First-principles data

1. trigonal InGeSe3 in P-31m: r2SCAN meta-GGA volume 26.9 Å³ per atom
2. tetragonal NbMoAl6 in P4/mmm: r2SCAN meta-GGA volume 15.4 Å³ per atom
3. hexagonal SmPd2Ga3 in P6/mmm: r2SCAN meta-GGA volume 17.6 Å³ per atom
4. Mg8Ru in I4/mmm: r2SCAN meta-GGA volume 20.2 Å³ per atom
5. tetragonal Ti2V in I4/mmm: r2SCAN meta-GGA volume 16.5 Å³ per atom
6. orthorhombic LaPd7Cu5 in Imm2: r2SCAN meta-GGA volume 14.9 Å³ per atom
7. orthorhombic Sc4PSe3 in Cmmm: DFT (PBEsol) volume 19.3 Å³ per atom
8. ZnSnBiSb in R3m: r2SCAN+rVV10 volume 32.5 Å³ per atom
9. tetragonal CeGeSi in I4_1md: r2SCAN meta-GGA volume 21.8 Å³ per atom
10. tetragonal MgAgIn2 in P4/mmm: r2SCAN meta-GGA volume 21.4 Å³ per atom
11. rhombohedral Mn2GaPaO6 in R3: r2SCAN meta-GGA volume 12.1 Å³ per atom
12. orthorhombic BaSnSb2 in Pnma: r2SCAN+rVV10 volume 34.8 Å³ per atom
13. PtAl5 in Cmmm: r2SCAN meta-GGA volume 15.3 Å³ per atom
14. Fe5Pt3 in Cmmm: r2SCAN meta-GGA volume 13.6 Å³ per atom
15. TiGeO3 in R-3: HSE06+D3 volume 13.4 Å³ per atom
16. TiO in P-62m: r2SCAN meta-GGA volume 10.3 Å³ per atom; vs experiment: TiO (Fm-3m): volume = 9.89 Å³/atom (diffraction)